rhombohedral Al4C3, (0001) plane strained biaxially by -0.8%
functional: DFT (PBEsol)
lattice constant a: 3.312 Å
lattice constant c: 25.05 Å
density: 3.014 g/cm³
mean distance to the nearest neighbour: 1.960 Å
shortest distance from Al to its first shell of neighbours: 1.920 Å
longest distance from Al to its first shell of neighbours: 2.175 Å
measured: unstrained Al4C3 (D71, R-3m): density 2.95 g/cm³; unstrained Al4C3 (R-3m): a = 3.338, c = 24.989 Å (X-ray diffraction)

rock-salt SrTe [Fm-3m, cubic]
functional: DFT (PBEsol)
lattice constant a: 6.606 Å
density: 4.958 g/cm³
mean distance to the nearest neighbour: 3.303 Å
mean distance from Sr to its 6 nearest neighbours: 3.303 Å
measured: a = 6.65 Å (rock salt), density 4.83 g/cm³ (rock-salt)